Pt3Ag3Y2P2 (No. 42); r²SCAN; volume 18.5 Å³ per atom
Ti4NiAg (Cmmm); HISS+SOC; volume 15.7 Å³ per atom
Pt3Ba (No. 166); HSEsol; volume 23.9 Å³ per atom
ordered AlP0.5As0.25Sb0.25 (No. 82); GGA-PBEsol; volume 23.0 Å³ per atom
TiHf2Te6 (No. 148); optB88-vdW; volume 30.8 Å³ per atom
ZnO (No. 160); PBE0; volume 11.9 Å³ per atom [experimental value: ZnO (P63mc): volume = 11.80 Å³/atom (diffraction)]
ordered CdS0.25Se0.5Te0.25 (No. 115), under an applied pressure of 4 GPa; HSE; volume 27.6 Å³ per atom
SnCdCa2N (No. 123); GGA-PBEsol; volume 21.0 Å³ per atom
In2MnZnF6 (Fm-3m), +2% biaxial strain in the (110) plane; MACE-MPA-0 (machine-learned potential); volume 15.9 Å³ per atom
BiAlScLiO6 (No. 146), under uniaxial strain of +1.5% in the [1-100] direction; GGA-PBEsol; volume 11.0 Å³ per atom
L12 Cu3Pt; GGA-PBEsol; volume 12.3 Å³ per atom
CuZrHf2N (No. 123); PET-OMat-S (machine-learned potential); volume 16.8 Å³ per atom